First-principles data

Cu5ZnP (P4/mmm)
functional: DFT-r2SCAN
σ<sub>abs</sub>/V for a small spherical nanoparticle in water at λ = 400–700 nm: 24 μm²/μm³
σ<sub>abs</sub>/V for a small spherical nanoparticle in water at λ = 700–1350 nm: 4.2 μm²/μm³

triclinic C<sub>12</sub>H<sub>13</sub>N<sub>5</sub>O<sub>2</sub>S (P-1)
functional: r2SCAN+rVV10
main component V<sub>zz</sub> of the EFG tensor at S: 19.8 ×10²¹ V/m²
η<sub>Q</sub>(S): 0.79
magnitude of the S quadrupole coupling constant: 33.2 MHz
S NQR frequency ν<sub>NQR</sub> (highest line): 18.3 MHz

tetragonal CrNb<sub>2</sub>Pt<sub>9</sub> (P4/mmm)
functional: DFT-r2SCAN
C<sub>11</sub>: 351 GPa
C<sub>12</sub>: 202 GPa
C<sub>13</sub>: 198 GPa
C<sub>33</sub>: 343 GPa
C<sub>44</sub>: 130 GPa
C<sub>66</sub>: 135 GPa

hexagonal Al<sub>5</sub>Ba<sub>4</sub>SnSr (P-6m2)
functional: DFT-r2SCAN
5p orbital population per Ba atom (occupied states): 6.0
E<sub>F</sub>-referenced center of mass of the occupied Ba 5p partial DOS: -14.11 eV
3p orbital population per Al atom (occupied states): 2.6
E<sub>F</sub>-referenced center of mass of the occupied Al 3p partial DOS: -2.15 eV
5s orbital population per Sn atom (occupied states): 1.7
E<sub>F</sub>-referenced center of mass of the occupied Sn 5s partial DOS: -6.41 eV

tetragonal CuMnPt<sub>2</sub> (P4/mmm)
functional: DFT-r2SCAN
Mn–Pt nearest-neighbor distance: 2.68 angstrom
Pt–Cu nearest-neighbor distance: 2.68 angstrom

hexagonal AlMn<sub>3</sub>Ta<sub>2</sub> (P6<sub>3</sub>/mmc)
functional: DFT-r2SCAN
largest sphere-integrated spin magnetisation: 2.56 μ_B

trigonal Bi<sub>2</sub>Cl<sub>9</sub>Cs<sub>2</sub>K (P321)
functional: r2SCAN shifted to the HSE06 gap + spin-orbit coupling
absorption threshold for vertical transitions at α = 1 μm⁻¹: 3.12 eV
theoretical absorption onset relative to the band gap: 0.15 eV
absorption threshold for vertical transitions at α = 10 μm⁻¹: 3.28 eV
linear absorption coefficient (direct transitions, 589 nm): 0.00 per μm
limiting efficiency of a 0.5-micrometre-thick solar cell based on the direct absorption spectrum: 3.1 %

orthorhombic IrLa<sub>2</sub>Mg<sub>4</sub>Pt (Amm2)
functional: DFT-r2SCAN
C<sub>44</sub>: 21.7 GPa
C<sub>55</sub>: 34.2 GPa
C<sub>66</sub>: 53.2 GPa

monoclinic GaGe<sub>2</sub>NdO<sub>7</sub> (P2<sub>1</sub>/c)
functional: DFT-r2SCAN
average volume per atom: 12.4 Å³/atom
measured: volume = 12.31 Å³/atom (diffraction)

monoclinic C<sub>12</sub>H<sub>10</sub>N<sub>4</sub>O<sub>2</sub> (P2<sub>1</sub>/c)
functional: r2SCAN+rVV10 shifted to the HSE06 gap
static index of refraction (electronic only): 1.87
ion-clamped dielectric constant: 3.50
real part of the complex refractive index at 589 nm: 1.94
long-wavelength Δn: 0.345
589 nm birefringence: 0.404
Abbe number: 16

Rb3Pb2Br2Cl5 (I4/mmm)
functional: r2SCAN + spin-orbit coupling
bandgap (r2SCAN, SOC included): 1.70 eV

trigonal N<sub>3</sub>Sc<sub>2</sub>Y (P-3m1)
functional: DFT-r2SCAN
valence-band separation E<sub>v1</sub> − E<sub>v2</sub>: 0.01 eV

Cs2Tm2HfS6 (C2/m)
functional: DFT-HSE06
remark: 4f levels left out
theoretical lowest direct bandgap: 3.29 eV
theoretical electronic band gap E<sub>g</sub> with SOC included: 2.83 eV
theoretical minimum direct band gap with spin-orbit coupling: 3.27 eV

orthorhombic AsCaSbSrZn (Cmc2<sub>1</sub>)
functional: r2SCAN+rVV10
Zn–As nearest-neighbor distance: 2.42 angstrom
Zn–Sb nearest-neighbor distance: 2.61 angstrom
Ca–As nearest-neighbor distance: 3.01 angstrom
Sr–As nearest-neighbor distance: 3.15 angstrom

C20H20Cl14Hg3N4 (P-1)
functional: r2SCAN+rVV10
2p orbital population per C atom (occupied states): 2.7
centroid of the occupied C 2p PDOS (E<sub>VBM</sub> = 0): -5.35 eV
3p orbital population per Cl atom (occupied states): 5.5
centroid of the occupied Cl 3p PDOS (E<sub>VBM</sub> = 0): -1.57 eV

tetragonal Ga<sub>4</sub>Ir<sub>3</sub>PtSr<sub>2</sub> (P-4m2)
functional: DFT-r2SCAN
σ<sub>abs</sub>/V for a small spherical nanoparticle in water at λ = 400–700 nm: 18 μm²/μm³
σ<sub>abs</sub>/V for a small spherical nanoparticle in water at λ = 700–1350 nm: 4.9 μm²/μm³